Computed values

| Crystal | Space group | System | Method | Remark | Calculated band gap [eV] | measured |
|---|---|---|---|---|---|---|
| Cu3 Ga1 | P63/mmc, no. 194 | (0001) facet, thickness t = 6.4 Å | r2SCAN meta-GGA | - | 0.00 | - |
| aluminum tantalate | I41md, no. 109 | - | HSE06@PBE | - | 4.62 | - |
| theta-aluminum oxide | - | (100) facet, thickness t = 17.4 Å | DFT-LDA | - | 4.54 | bulk Al2O3 (θ, C2/m): band gap = 7.4 eV |
| Cl8 Ta3 | - | two-dimensional crystal | DFT-LDA | - | 0.00 | - |
| iron | Fm-3m, no. 225 | (110) facet, thickness t = 4.8 Å | DFT (PBE) | doubtful | 0.00 | bulk Fe (Im-3m): band gap = 0 eV (a metal, no gap) |
| B20 manganese monosilicide | - | (001) facet, thickness t = 4.5 Å | WC | - | 0.00 | bulk MnSi (P213): band gap = 0 eV (a metal, no gap) |
| C2 K2 Pt1 | P-3m1, no. 164 | (11-20) facet, thickness t = 10.2 Å | HSE06@PBE | - | 1.43 | - |
| Ag1 Mg3 | P63/mmc, no. 194 | (0001) facet, thickness t = 9.7 Å | DFT (PBEsol) | - | 0.00 | bulk Ag1 Mg3 (phase not stated): band gap = 0 eV (metallic, no gap) |
| 6R-lead(II) iodide | - | - | r2SCAN+D3(BJ) | - | 2.61 | PbI2 (hexagonal, P-3m1): band gap = 2.32 eV (298 K) |
| BiSbTe3 | R3m | sheet, 3 layers | HSE06@PBE | - | 0.56 | - |
| tungsten dioxide | R3m, no. 160 | two-dimensional crystal, 4-layer slab | PBE+D3(BJ) | - | 1.11 | - |
| alpha-ZrNI | Pmmn | - | PBE0@PBE | - | 3.15 | - |
| Al1 Au1 C2 N4 | C2/m, no. 12 | (010) facet, thickness t = 7.9 Å | DFT (PBE) | - | 2.31 | - |
| Nb1 O4 W1 | - | (100)-cut slab, approximately 11 Å in thickness, {110}-oriented with respect to the parent tetragonal axes | DFT (PBE) | - | 0.00 | - |
| alpha-NaS | P-62m | - | PBEsol0 | - | 2.57 | - |
| SnGeO4 | Cmmm | (100) surface, 6.5 Å film | HSE06@PBE | - | 2.69 | - |
| rock-salt ZnO | Fm-3m | (001) surface, 10.7 Å film | PBE+D3(BJ) | - | 0.80 | bulk ZnO (P63mc): band gap = 3.2 eV (bulk) |
| chalcopyrite AGSe | - | (110) facet, thickness t = 4.3 Å | HSE06@PBE | - | 3.08 | bulk AgGaSe2 (chalcopyrite, I-42d): band gap = 1.83 eV (300 K) |
| Bi1 Sb1 Se1 Te2 | R3m, no. 160 | two-dimensional crystal, 2-layer slab | HSE06@PBE | - | 0.70 | - |
| In1 N2 Sc1 | R-3m, no. 166 | - | optB86b-vdW | - | 1.88 | - |
| bismuth arsenide | - | (100)-cut slab, thickness t ≈ 11 Å | DFT (PBE) | - | 0.00 | - |
| antifluorite rubidium sulfide | - | (111) facet, thickness t = 18.1 Å | HSE06@PBE | - | 2.68 | - |
| Cd2 F6 Sn1 | I4/mmm, no. 139 | - | HSE06@PBE | - | 2.75 | - |
| tungsten disulfide | P63/mmc, no. 194 | two-dimensional crystal, 2-layer slab | DFT-LDA | - | 1.30 | WS2 (P63/mmc): optical gap = 1.98 eV (nanostructure, 1 layer, room-temperature photoluminescence) |
| CoNiAl2 | P21 | (001) surface, 4.6 Å film | vdW-DF2 | - | 0.00 | - |
| S1 Se1 Sn1 | P2/m, no. 10 | two-dimensional crystal, 3-layer slab | PBE0 | - | 2.14 | S1 Se1 Sn1 (alloy, P-3m1): band gap = 1.59 eV (nanostructure, diffuse reflectance) |
| Hg2 Mg1 S4 Te4 Zn5 | P1, no. 1 | - | DFT (PBEsol) | - | 0.00 | - |
| scheelite-type zirconium germanate | - | (001) facet, thickness t = 10.5 Å | LAK | - | 4.67 | - |
| CdCl2-type nickel(II) chloride | - | - | PBE+D2 | - | 0.93 | band gap = 4.7 eV (single crystal, 100 K, photoconductivity) |
| C1 N1 Ti1 Zr1 | P4/mmm, no. 123 | (110) facet, thickness t = 4.5 Å | r2SCAN+rVV10 | - | 0.00 | - |
| Cd1 Sb2 Sn1 | R3m, no. 160 | (11-20) facet, thickness t = 4.7 Å | DFT (PBEsol) | - | 0.74 | - |
| Al5P2As2Sb | Imm2 | (010) surface, 4.0 Å film | r2SCAN meta-GGA | - | 1.64 | - |